DFT results

[GW (G0W0 from PBE)] rock-salt PbSe: calculated band gap = 0.7 eV [lab value: band gap = 0.27 eV (halite)]
[PBEsol] tetragonal PtNbSiP [P4/nmm]: calculated band gap = 0.0 eV
[PBEsol] Ag2Se [Cmcm], started as Cmcm: volume = 22 Å³ per atom [lab value: Ag2Se (P212121): volume = 19.80 Å³/atom (diffraction)]
[LDA] orthorhombic SiC [Pmm2] (remark: doubtful: it includes the strain energy of another functional's geometry): energy of formation = 0.8 eV per atom [lab value: SiC (cubic, beta, F-43m): formation enthalpy = -65.3 kJ/mol, or -0.338 eV/atom (298.15 K)]
[r²SCAN] orthorhombic MoWO6 [Imma] (remark: doubtful: two programs disagree under PBEsol): shortest distance from Mo to its first shell of neighbours = 1.719 Å
[MACE-MPA-0 (machine-learned potential)] MnHfO3 [R3c] (remark: not the ground state): volume = 13 Å³ per atom
[PBE] rhombohedral AlIn3P2As2 [R3m]: energy of formation = -0.3 eV per atom
[PBE0@PBE] wurtzite GaP [P63mc], +2.4% uniaxial strain along [11-20]: calculated smallest direct gap = 2.549 eV [lab value: GaP (P63mc): band gap = 2.19 eV (nanostructure, film, 10 K, photoluminescence excitation)]
[r²SCAN] hexagonal GeSiO4 [P6_3], at 9 GPa: mean electron mass = 0.52 electron masses
[rev-vdW-DF2] orthorhombic PbSiGe2 [Pmm2], +3% uniaxial strain along [100] (remark: doubtful): density of states within about 0.2 eV of the Fermi level = 0.112 states/eV per atom
[WC] cubic AlNi3 [Fm-3m], at 6 GPa: volume = 11 Å³ per atom
[PBE] tetragonal Zn2Ru3FeGe2 [I4mm]: energy of formation = -0.1 eV per atom
[r²SCAN+D3(BJ)] trigonal MoTa3S7Se [P3m1]: volume = 19 Å³ per atom
[revPBE] tetragonal ZrHf3O8 [P-4m2]: calculated smallest direct gap = 4.347 eV
[PBE] cubic ZnSe, +2% biaxial strain in the (111) plane, other dimensions held: mean distance to the nearest neighbour = 2.503 Å, shortest distance from Se to its first shell of neighbours = 2.503 Å, longest distance from Se to its first shell of neighbours = 2.522 Å
[PET-MAD-S 1.6 (machine-learned potential)] BeGeAs2 [R3m]: elastic constant C44 = 44.00 GPa
[PBE] wurtzite BP [P6_3mc]: elastic constant C33 = 450.8 GPa, elastic constant C44 = 136.0 GPa
[PBEsol] orthorhombic InBa2SbSe5 [Cmc2_1], +2.25% uniaxial strain along [001]: longest distance from In to its first shell of neighbours = 2.670 Å, mean transverse strain = -0.746 %
[PBE+D3(BJ)] trigonal VMo2WS8 [P3m1], +3% biaxial strain in the (0001) plane, other dimensions held: net moment = 0.1 μB per atom
[TPSS] orthorhombic PdTi2TaSi4 [Pmmm], at 10 GPa: density of states within about 0.2 eV of the Fermi level = 0.639 states/eV per atom
[r²SCAN] ReSSe, sheet: density of states within about 0.2 eV of the Fermi level = 0.440 states/eV per atom
[PBE] orthorhombic AlIn2PAs2 [Imm2] (remark: without LO-TO splitting): top optical phonon = 365 cm⁻¹
[SevenNet-l3i5 (machine-learned potential)] CoNi3GeSi3 [Pm]: lowest optical phonon at the zone centre (negative if imaginary) = 135.0 cm⁻¹
[PBE] MgSn2CdS4 [Cmmm], at 8 GPa: volume = 20 Å³ per atom